At the r2SCAN level, MgSbO₃ [R3] (spin-restricted) shows a volume per atom of 12 Å³ per atom.

At the r2SCAN level, YPd₄ [Imma] shows a volume per atom of 17 Å³ per atom.

At the r2SCAN+rVV10 level, YZrN₂ [R-3m] shows a volume per atom of 13 Å³ per atom.

At the r2SCAN level, Na₃CuO₂ [Ibam] shows a volume per atom of 13 Å³ per atom.

According to r2SCAN, Al₂CTe [I-42d] has a volume per atom of 19 Å³ per atom.

According to r2SCANh, LuZnGaO₄ [R3m] has a volume per atom of 12 Å³ per atom.

According to r2SCAN, W₂AlSi₃ [C2] has a volume per atom of 14 Å³ per atom.

At the revTPSS level, UAlGe2 [P4/mmm] shows a volume per atom of 18 Å³ per atom.

At the r2SCAN level, CsCl-type ScCd shows a volume per atom of 22 Å³ per atom.

At the HSEsol level, AgIn₂AsS₂ [I-4m2] shows a volume per atom of 25 Å³ per atom.

According to r2SCAN, SmCu₄P₂ [P4₂/mnm] has a volume per atom of 14 Å³ per atom.

According to r2SCAN+rVV10, TiNb₂C₃ [C2/m] has a volume per atom of 11 Å³ per atom.

At the r2SCAN+rVV10 level, Y₅Te₄I [I4/m] shows a volume per atom of 30 Å³ per atom.

At the r2SCAN level, Cu₂ZnGeTeS₃ [Cm] shows a volume per atom of 20 Å³ per atom.

According to r2SCANh, BaTe₂O₆ [Cmcm] has a volume per atom of 15 Å³ per atom.

At the r2SCANh level, Sr₃Nb₂O₈ [R-3m] shows a volume per atom of 16 Å³ per atom.

At the r2SCAN+U level, CrP₂O₇ [P2₁/c] shows a volume per atom of 12 Å³ per atom.

According to r2SCAN+rVV10, PbSe [Pm-3m] has a volume per atom of 26 Å³ per atom. When PbSe (Fm-3m) is measured, the volume is 28.67 Å³/atom (298 K, diffraction).

According to HSEsol, HgGa4Sb4Te [R3m] has a volume per atom of 29 Å³ per atom.

At the r2SCAN level, Zr₂Fe₃Ge [P6₃/mmc] shows a volume per atom of 15 Å³ per atom.

At the r2SCAN level, Ni₇ZnAs₂ [I4/mmm] shows a volume per atom of 12 Å³ per atom.

At the HSE06 level, Hf₂AgN [Cmcm] shows a volume per atom of 16 Å³ per atom.

According to r2SCAN, Na₂PtO₂ [Immm] has a volume per atom of 14 Å³ per atom. When it is measured, the volume is 13.71 Å³/atom (diffraction).

According to r2SCAN, ZrFe₆Ge₄ [R-3m] has a volume per atom of 14 Å³ per atom.

According to r2SCAN, Ta₅GeSi₂ [I4/mcm] has a volume per atom of 16 Å³ per atom.

At the r2SCAN level, Gd₂ScNbO₇ [Imma] shows a volume per atom of 13 Å³ per atom.

According to r2SCAN, TiFeNi₆ [P4/mmm] has a volume per atom of 11 Å³ per atom.

According to HSE06, Rb3CuO2 [P21/c] has a volume per atom of 24 Å³ per atom. Experiment gives Rb3CuO2 (P21/c) a volume of 23.79 Å³/atom (diffraction).

At the r2SCAN+rVV10 level, CuIn₂AsS₂ [I-4m2] shows a volume per atom of 23 Å³ per atom.

At the r2SCAN+rVV10 level, thortveitite (Sc₂Si₂O₇) shows a volume per atom of 11 Å³ per atom. When it is measured, the volume is 11.47 Å³/atom (diffraction).

At the r2SCAN level, Y₄SiTe₃ [Cmmm] shows a volume per atom of 29 Å³ per atom.

According to r2SCAN+rVV10, CuBCl₄ [P-42c] has a volume per atom of 21 Å³ per atom.